DFT results

crystal, space group, case, method, calculated band gap [eV], lab value
TiCu3, Pm-3m, -, GGA-PBEsol, 0.00, -
CsK2CdF5, Immm, "(100) surface, slab thickness = 8.7 Å", HSE, 5.98, -
Hf2Zr3Rh3, Immm, "(100) surface, 5.1 Å film", HSE, 0.00, -
ScPd8, C2/m, -, HSE12s, 0.00, -
TiMo3, Fm-3m, "(110) surface, slab thickness = 4.4 Å", HSE, 0.00, -
CuAgSiSe3, P1, -, GGA-PBEsol, 0.00, -
Hf2PdCu2, P4/mbm, "(101) surface, slab thickness = 12.3 Å", HSE, 0.00, -
SrZn3, Pmmn, "(100) surface, slab thickness = 8.6 Å", HISS, 0.00, -
wolframite-type GaNbO4, -, "(001) surface, slab thickness = 9.9 Å", TM, 2.80, -
Zn3SSeTe, Imm2, "(100) surface, 6.1 Å film", HSE06@PBE, 2.40, -
rutile GeO2, P42/mnm, "(100) surface, slab thickness = 11.1 Å", HSE06@PBE, 3.91, "bulk GeO2 (rutile, P42/mnm): band gap = 4.68 eV (10 K, optical absorption)"
ScAgSe2, P212121, "(100) surface, slab thickness = 9.9 Å", HSE, 1.86, -
Hf2Zr3C5, C2/m, "(100) surface, 19.0 Å film", HSE, 0.00, -
ordered ZnSe0.4Te0.6, Imm2, "(100) surface, slab thickness = 8.3 Å", HSE, 2.73, -
Pd8InGa2, Immm, "(001) surface, slab thickness = 6.1 Å", HSEsol, 0.00, -
MgTi3O6, R-3, -, r²SCAN, 0.24, -